DFT results

PBE run on BiAlBr6 [P-1] finished: mean atomic volume = 40.2 Å³ per atom
r²SCAN run on NaCoS2 [R-3m] finished: mean atomic volume = 16.1 Å³ per atom
r2SCAN+rVV10 run on CsTlSn2Se6 [P1] finished: mean atomic volume = 32.2 Å³ per atom
r²SCAN run on Ti2Al3B4 [P3m1] finished: mean atomic volume = 11.3 Å³ per atom
r²SCAN run on IrCu3Al4 [P4/mmm] finished: mean atomic volume = 13.1 Å³ per atom
r²SCAN run on SrMgAl [P-62m] finished: mean atomic volume = 29.0 Å³ per atom
r2SCAN+rVV10 run on Sc2ZrAs2Se2 [C2/m] finished: mean atomic volume = 23.4 Å³ per atom
r²SCAN run on Ruddlesden–Popper LiLaTiO4 finished: mean atomic volume = 12.3 Å³ per atom; vs observed: volume = 12.28 Å³/atom (diffraction)
PBE run on dolomite-type LuCr(BO3)2 finished: mean atomic volume = 10.2 Å³ per atom
r²SCAN run on RbCdZrF7 [P2_1/m] finished: mean atomic volume = 14.5 Å³ per atom
r2SCAN+U+rVV10 run on CrICl2 [C2/m] finished: mean atomic volume = 26.4 Å³ per atom
HSE06 run on CsVF3 [R-3m] finished: mean atomic volume = 17.6 Å³ per atom
r2SCAN+rVV10 run on layered perovskite Rb2NiF4 finished: mean atomic volume = 16.0 Å³ per atom
PBE run on CsFeS2 [Immm] finished: mean atomic volume = 29.8 Å³ per atom; vs observed: volume = 28.79 Å³/atom (diffraction)
r²SCAN run on CmBO3 [Cmc2_1] finished: mean atomic volume = 10.9 Å³ per atom
r²SCAN run on CsBa2CaF7 [P4/mbm] finished: mean atomic volume = 18.3 Å³ per atom
PBE run on BaMg2Au2 [I4/mmm] finished: mean atomic volume = 25.8 Å³ per atom
r²SCAN run on RhF4 [Fdd2] finished: mean atomic volume = 12.6 Å³ per atom
r²SCAN run on Pd5Ag2ZnSn2 [C2/m] finished: mean atomic volume = 16.2 Å³ per atom
r²SCAN run on Ba2NiFeO6 [P4/mmm] finished: mean atomic volume = 12.1 Å³ per atom
r2SCAN+D4 run on NbS2Cl2 [C2/m] finished: mean atomic volume = 22.0 Å³ per atom; vs observed: volume = 21.90 Å³/atom (diffraction)
r²SCAN run on SrPt2GeSi [I4mm] finished: mean atomic volume = 19.3 Å³ per atom
r²SCAN run on Hf2MnIr [P4/mmm] finished: mean atomic volume = 16.4 Å³ per atom
PBE+D3 run on (S4N4)(SF2)4 [I-4] finished: mean atomic volume = 18.0 Å³ per atom